Volume: theory against experiment

C10H11NOS (P-1): measured: 9.58 Å³/atom (298 K, diffraction) | calculated: r2SCAN+rVV10 8.81 Å³/atom
C6H6AgNO2 (P21/c): measured: 10.20 Å³/atom (150 K, diffraction) | calculated: r2SCAN+rVV10 9.67 Å³/atom
Ca3Mn2O7 (Cmc21): measured: 11.10 Å³/atom (298 K, diffraction) | calculated: DFT (PBEsol) 10.96 Å³/atom; PET-OMat-S (machine-learned potential) 11.61 Å³/atom; r2SCAN meta-GGA 11.01 Å³/atom; r2SCAN+U+rVV10 10.97 Å³/atom; r2SCAN+U 11.07 Å³/atom; PBE+U 11.58 Å³/atom; HSE06 hybrid DFT 10.97 Å³/atom
Ce2SbO2 (I4/mmm): measured: 22.05 Å³/atom (diffraction) | calculated: DFT (PBEsol) 19.49 Å³/atom; r2SCAN meta-GGA 20.58 Å³/atom; SevenNet-0 (machine-learned potential) 20.41 Å³/atom
CH8BeF4LiNO (P21/c): measured: 8.79 Å³/atom (293 K, diffraction) | calculated: r2SCAN+rVV10 8.24 Å³/atom
C12H7ClFN3 (P-1): measured: 11.15 Å³/atom (293 K, diffraction) | calculated: r2SCAN+rVV10 10.38 Å³/atom
Ba2GeS4 (Pnma): measured: 26.92 Å³/atom (diffraction) | calculated: r2SCAN+rVV10 26.85 Å³/atom; r2SCAN meta-GGA 27.54 Å³/atom; r2SCANh 27.47 Å³/atom
C14H24N6Rb2 (P-1): measured: 9.30 Å³/atom (150 K, diffraction) | calculated: r2SCAN+rVV10 8.82 Å³/atom